First-principles data

Ag_Fe[0] in Fe2CuAgO4 in P-6m2 (periodic cell with 32 atoms) was studied in r²SCANh (remark: doubtful: the moment doesn't fit the electron count, so bands are partly filled on this k-mesh), where its calculated widest gap near the Fermi level equals 0.496 eV, its calculated gap between filled and empty levels equals 0.000 eV, its net spin moment of the cell equals 34.5 μB and its largest spin moment on one atom equals 4.189 μB.
Within vdW-DF2, Sb substituting for Se in BaYAgS2Se in Cmcm (1 in 6) (remark: doubtful: the moment doesn't fit the electron count, so bands are partly filled on this k-mesh) is found to have a net spin moment of the cell of 0.709 μB and a largest spin moment on one atom of 0.287 μB.
The (100) surface of AuCs3Ge4 in Pmmn (10.7 Å thick) was studied in HSE06, where its surface energy equals 0.27 J/m2.
Within r²SCAN, Ni substituting for Al in calcite-type AlBO3 in R-3c (1 in 8) is found to have a net spin moment of the cell of 3 μB and a largest spin moment on one atom of 1.991 μB.
Within r²SCAN+rVV10, ordered Ta0.75Nb0.25Co2 in P-4m2 is found to have a density of states within about 0.4 eV of the Fermi level of 1.003 states/eV per atom, a spin polarisation near the Fermi level of 3.72 % and a largest spin moment on one atom of 1.529 μB.
Cl_Te in A15 Nb3Te (1 out of 16) was studied in HSE06 (remark: doubtful), where its substitution energy equals 2.91 eV.
Within HSEsol, the (110) surface of Ni2Pt2W in C2/m (9.5 Å thick) is found to have a density of states within about 0.2 eV of the Fermi level of 0.491 states/eV per atom.
Nb substituting for Zr (site 3 of 6) in Zr6O11 in Pmm2 (8.33% Nb) was studied in HSE06, where its calculated widest gap near the Fermi level equals 2.802 eV, its calculated gap between filled and empty levels equals 1.247 eV, its net spin moment of the cell equals 1 μB and its largest spin moment on one atom equals 0.552 μB.
Within LDA, V_Ba[0] in Sn2Mn2Ba in I4/mmm (25-atom cell, μ_i = μ_i(pure element)) (remark: doubtful: it includes the strain energy of another functional's geometry) is found to have a formation energy of 4.02 eV.
Within r²SCAN, the (110) surface of Cu4Pd4Pt in I4/mmm (11.4 Å thick) is found to have a density of states within about 0.2 eV of the Fermi level of 0.745 states/eV per atom.
Cd_Si in B27 TiSi (1 out of 16) was studied in HSE06, where its substitution energy equals 2.95 eV.
Within r²SCAN+SOC, the (001) surface of SnLa in Cmcm (11.0 Å thick) is found to have a work function of 3.13 eV.
ordered RuAl0.5Ga1.5 in C2 was studied in HSE06, where its formation energy equals -0.65 eV/atom.
Within r²SCAN, the (10-10) surface of AlPt2Ba2 in R-3m (7.5 Å thick) is found to have a work function of 2.79 eV.
Within PBEsol, GaAlPd4S6 in P1 is found to have a reflectance at 589 nm of 45.66 %, a refractive index at 589 nm of 2.676, an extinction coefficient at 589 nm of 2.487, a refractive index at 193 nm of 2.070 and an extinction coefficient at 193 nm of 1.724.
Within r²SCAN, Mn substituting for V in VZrCN in R-3m (1 in 8) (remark: doubtful) is found to have a density of states within about 0.4 eV of the Fermi level of 0.410 states/eV per atom, a spin polarisation near the Fermi level of 15.10 %, a net spin moment of the cell of 5.969 μB and a largest spin moment on one atom of 3.042 μB.
A neutral Se-on-Te antisite (site 6 of 6) in Sn3Ge4SeTe6 in Cm (42-atom cell, from the pure elements) was studied in LDA, where its formation energy equals -0.18 eV.
Within HSEsol, Mo_Bi (next to 4 Se and 2 Te) in Bi3TeSe3 in P21/m (1 out of 12) is found to have a net spin moment of the cell of 3.79 μB and a largest spin moment on one atom of 2.566 μB.
Mn3Ge in Pm-3n was studied in PET-OMat-S (machine-learned potential), where its shear modulus (Hill average) equals 86.08 GPa, its Young's modulus (Hill average) equals 218.4 GPa, its elastic constant C11 equals 269.0 GPa, its elastic constant C12 equals 101.5 GPa, its elastic constant C44 equals 87.68 GPa and its Poisson's ratio (Hill average) equals 0.269.
Within PBEsol, V_As[0] (site 2 of 5) in Al5InAs5Sb in Cm (36-atom cell, μ_i = μ_i(pure element)) (remark: doubtful) is found to have a formation energy of 3.09 eV.
mitrofanovite Pt3Te4 was studied in optB88-vdW, where its density of states within about 0.4 eV of the Fermi level equals 0.348 states/eV per atom.
Within MS-B86bl, Mo_Ti (next to 3 Ni and 11 Ti) in Ni2Ti13 in P-1 (7.69% Mo doping) is found to have a density of states within about 0.4 eV of the Fermi level of 1.203 states/eV per atom.
Cu_i[0] in Pt2VSe4Te2 in C2/m (periodic cell with 27 atoms) was studied in optB88-vdW, where its density of states within about 0.4 eV of the Fermi level equals 0.458 states/eV per atom, its spin polarisation near the Fermi level equals 45.03 %, its net spin moment of the cell equals 5.069 μB and its largest spin moment on one atom equals 1.832 μB.
Measurements on RuSe2 (Pa-3) find a volume of 17.42 Å³/atom (diffraction). RuSe2 in C2/m was studied in r²SCAN+D3(BJ), where its volume equals 20.2 Å³/atom.
Within PBEsol, CdMg2O3 in C2/c is found to have a volume of 10.7 Å³/atom.
RhCuF6 in P-31c was studied in HSE06, where its calculated widest gap near the Fermi level equals 2.400 eV, its calculated gap between filled and empty levels equals 1.434 eV and its largest spin moment on one atom equals 1.221 μB.
The (100) surface of Ti2PdGe2 in P4/mbm (12.8 Å thick) was studied in PBEsol, where its work function equals 3.79 eV.
Ta_W (site 1 of 3) in WSe2 in P-6m2 (1 out of 12) was studied in HSE06 (remark: doubtful), where its net spin moment of the cell equals 0.500 μB and its largest spin moment on one atom equals 0.130 μB.
A neutral Si vacancy (site 5 of 6) in SnSi3 in P1 (32-atom cell) was studied in r²SCAN, where its mean outward shift of the defect site's first shell of neighbours equals -0.602 Å and its largest shift of a host atom equals 2.249 Å.
V_Pt[0] (site 2 of 4) in Pt9Mg2Sb in P4/mmm (24-atom cell, μ_i = μ_i(pure element)) was studied in PBEsol, where its formation energy equals 1.64 eV.
Cu7Co in P21/m was studied in r²SCAN, where its net magnetic moment equals 0.23 μB/atom.
Within HSE06, V_F[0] (site 1 of 2) in Sr6N2OF3 in C2/m (periodic cell with 36 atoms) is found to have a density of states within about 0.4 eV of the Fermi level of 0.231 states/eV per atom.